First-principles data

PBEsol gives Pd4ScLu3 (space group Im-3m) a calculated band gap of 0.00 eV.
HSE06 predicts that AlIn2AsTe3 (space group Pmm2) has a calculated band gap of 0.60 eV.
r²SCAN gives AgO2 (space group Cccm) a calculated band gap of 0.00 eV.
HSE06 predicts that AuSrH (space group P4/nmm) has a calculated band gap of 0.96 eV.
HSE06 predicts that PbThI6 (space group P312) has a calculated band gap of 3.85 eV.
HSE06 gives AlICl6 (space group P21) a calculated band gap of 3.42 eV.
r²SCAN gives BeO (space group I4/m) a calculated band gap of 7.23 eV. As measured, BeO (wurtzite, P63mc) has a band gap of 10.6 eV.
G0W0 with spin-orbit coupling predicts that BiAgLi2Se3 (space group Cc) has a calculated band gap of 2.24 eV.
r²SCAN gives LiNiAl5 (space group P4/mmm) a calculated band gap of 0.00 eV.
r²SCAN gives CaHg3 (space group P63/mmc) a calculated band gap of 0.00 eV. As measured, it has a band gap of 0 eV (hP8 (Ni3Sn type), a metal, no gap).
HSE06 predicts that Ra2MgF6 (space group P-3m1) has a calculated band gap of 8.97 eV.
HSE06 predicts that Li2TaVO6 (space group R3) has a calculated band gap of 4.07 eV.